First-principles data

Crystal; Symmetry; Method; Result; experimental value
hexagonal CHf2P; No. 194; r2SCAN; "slope of ω(P) for the highest-energy phonon 3.5 cm-1/GPa; mode gamma of the highest-energy phonon 1.26; minimum Grüneisen coefficient of vibrational modes with wavenumbers of at least 50 cm-1 1.14; K 191 GPa"; -
tetragonal N5Y4Zr; No. 87; r2SCAN; "slope of ω(P) for the highest-energy phonon 3.6 cm-1/GPa; mode gamma of the highest-energy phonon 1.32; minimum Grüneisen coefficient of vibrational modes with wavenumbers of at least 50 cm-1 1.17; K 186 GPa"; -
triclinic CaNbO4; No. 2; r2SCAN; "slope of ω(P) for the highest-energy phonon 7.2 cm-1/GPa; mode gamma of the highest-energy phonon 0.64; K 87 GPa"; -
fluorite-type PtSn2; -; r2SCAN; "slope of ω(P) for the highest-energy phonon 3.3 cm-1/GPa; mode gamma of the highest-energy phonon 2.30; minimum Grüneisen coefficient of vibrational modes with wavenumbers of at least 50 cm-1 2.3; K 105 GPa"; -
orthorhombic Bi2Se3; No. 62; r2SCAN+rVV10; "slope of ω(P) for the highest-energy phonon 0.0 cm-1/GPa; mode gamma of the highest-energy phonon 0.00; minimum Grüneisen coefficient of vibrational modes with wavenumbers of at least 50 cm-1 -0.9; K 28 GPa"; Bi2Se3 (rhombohedral tetradymite, R-3m): bulk modulus 53 GPa (300 K, high-pressure powder XRD)
cubic CMo4Ni2; No. 227; r2SCAN; "slope of ω(P) for the highest-energy phonon 3.6 cm-1/GPa; mode gamma of the highest-energy phonon 1.56; K 288 GPa"; -
cubic Co16Si7Ta6; No. 225; r2SCAN; "slope of ω(P) for the highest-energy phonon 3.3 cm-1/GPa; mode gamma of the highest-energy phonon 1.64; minimum Grüneisen coefficient of vibrational modes with wavenumbers of at least 50 cm-1 0.65; K 244 GPa"; -
Mg2V3O8; C2/m; r2SCAN+U; "slope of ω(P) for the highest-energy phonon 5.2 cm-1/GPa; mode gamma of the highest-energy phonon 1.04; minimum Grüneisen coefficient of vibrational modes with wavenumbers of at least 50 cm-1 0.3; K 145 GPa"; -
normal spinel Mg2O4Sn; No. 227; r2SCAN; "slope of ω(P) for the highest-energy phonon 5.9 cm-1/GPa; mode gamma of the highest-energy phonon 1.28; minimum Grüneisen coefficient of vibrational modes with wavenumbers of at least 50 cm-1 -0.55; K 158 GPa"; -
MAB phase AlB2Mn2; -; r2SCAN; "slope of ω(P) for the highest-energy phonon 2.7 cm-1/GPa; mode gamma of the highest-energy phonon 0.40; minimum Grüneisen coefficient of vibrational modes with wavenumbers of at least 50 cm-1 0.4; K 130 GPa"; -
tetragonal O4SrW; No. 125; r2SCAN; "slope of ω(P) for the highest-energy phonon 2.4 cm-1/GPa; mode gamma of the highest-energy phonon 0.18; minimum Grüneisen coefficient of vibrational modes with wavenumbers of at least 50 cm-1 -2.6; K 69 GPa"; O4SrW (I41/a): bulk modulus 64 GPa
trigonal Ba3MoO9Sc2; No. 164; r2SCAN; "slope of ω(P) for the highest-energy phonon 6.8 cm-1/GPa; mode gamma of the highest-energy phonon 1.23; minimum Grüneisen coefficient of vibrational modes with wavenumbers of at least 50 cm-1 -0.1; K 142 GPa"; -